Crystal & Symmetry & System & observed & Functional & Computed lowest direct bandgap [eV] \\
\hline
CdI2-type hafnium diselenide & - & -1% strain applied along the [0001] axis & unstrained HfSe2 (1T, P-3m1): smallest direct gap 2.02 eV (reflectivity) & TPSSh & 2.038 \\
scheelite-type lead molybdate & - & under 9 GPa pressure & - & DFT-PBEsol & 2.196 \\
InGaS3 & Cmc21 & - & InGaS3 (P61): band gap 2.73 eV (imaging spectroscopic ellipsometry) & HSE06+D3 & 3.073 \\
HgZn2Te3 & P3m1 & - & - & DD-PBE0 & 0.768 \\
ordered Hg0.5Cd0.5C2N2S2 & I-4 & - & band gap 3.27 eV & DFT-HSE06 & 3.729 \\
ordered Al0.6Ga0.4P0.2As0.8 & Imm2 & under 2 GPa pressure & - & optB88-vdW & 1.368 \\
ZnIn2SnP4 & I-42m & - & - & DFT-PBEsol & 0.626 \\
MgAs2 & I4122 & [110]–[001] shear strain: +5.4% & - & DFT-HSE06 & 1.473 \\
Li2Al2SSe3 & C2 & - & - & DFT (LDA) & 2.964 \\
CdAt2 & R-3m & under 1 GPa pressure & - & r2SCAN+D3(BJ) & 1.921 \\
LiCd2InSe2S2 & Fmm2 & - & - & HSE12 & 2.585 \\
ordered Mg0.5Hg0.5S & P3m1 & +0.75% strain applied along the [1-100] axis & - & DD-RSH-CAM & 2.019 \\